HSEsol predicts that Y4HfZrSi2O14 (Cm) has a calculated band gap of 6.3 eV.

r2SCAN+D3(BJ) gives HfPtSSe3 (P3m1) a calculated band gap of 0.5 eV.

PBE+D3(BJ) predicts that MoSSe (P-6m2) (-0.5% uniaxial strain along [11-20]) has a calculated band gap of 0.7 eV. In experiments on MoSSe (P3m1), the band gap is 1.96 eV (film, 1 layer, 13 K, scanning tunnelling spectroscopy).

TPSS predicts that an atomically thin sheet of CPH6F has a calculated band gap of 4.2 eV.

DFT-PBE predicts that Be3ZnO4 (I-42m) has a calculated band gap of 4.3 eV.

HSE06@PBE predicts that gamma-P3N5 (Imm2) (-2.4% biaxial strain in the (001) plane) has a calculated band gap of 4.1 eV. Experiment gives P3N5 (amorphous) an optical gap of 5.1 eV (film, approximate value).

DFT-HSE06 predicts that HgMgSeTe (R3m) has a calculated band gap of 1.0 eV.

r2SCAN+SOC predicts that zinc-blende tin carbide has a calculated band gap of 1.0 eV.

DFT (LDA) gives Ti3NbCo12 (Cmmm) a calculated band gap of 0.0 eV.

revPBE gives Cs2LiPb3I9 (P-3m1) a calculated band gap of 1.5 eV.

DFT-PBEsol gives Al4TiC4 (P-3m1) a calculated band gap of 0.0 eV.

WC predicts that NaAgClI (P4/mmm) (remark: doubtful: the gap is so narrow that the bands may be crossed or inverted) has a calculated band gap of 0.1 eV.

DFT-PBE predicts that InNaO (P4/mmm) ((001) biaxial strain, ε = +2%) has a calculated band gap of 0.0 eV.

mBJ gives HfZrSi2O8 (P2) (keeping the HfTiSi2O8 lattice) a calculated band gap of 4.9 eV.

PBE+D3 predicts that NaLiO8Cl2 (Amm2) has a calculated band gap of 5.3 eV.

DFT-PBEsol predicts that an atomically thin sheet of Hf2ZrS6 (strained -2% along both in-plane axes) has a calculated band gap of 0.8 eV.

HSE06@PBE predicts that ordered Si1.5Ge1.5N4 (Pm) (+4.5% shear, axes [100] and [010]) has a calculated band gap of 4.5 eV.

HSE06@PBE predicts that Ta2O5 (Cmmm) (+3% uniaxial strain along [100], other dimensions held) has a calculated band gap of 3.8 eV. When unstrained Ta2O5 (phase not stated) is measured, the band gap is 4.2 eV (300 K).

HSE06@PBE gives BaSi6N8 (Imm2) a calculated band gap of 4.6 eV.

LDA (VWN) gives Au4CuIn2Sn (Pmm2) (at 16 GPa) a calculated band gap of 0.0 eV.

DFT-PBE gives ordered In1.5Al0.5O3 (R3) ((10-10) biaxial strain, ε = -1.2%) a calculated band gap of 1.6 eV.

DFT (LDA) gives Ga2AlP3 (I-4m2) a calculated band gap of 1.5 eV.

DFT-PBEsol gives Pd2RuNiGe2 (P-6m2) (under 5 GPa) a calculated band gap of 0.0 eV.

WC predicts that HfVMo2 (P2/m) has a calculated band gap of 0.0 eV.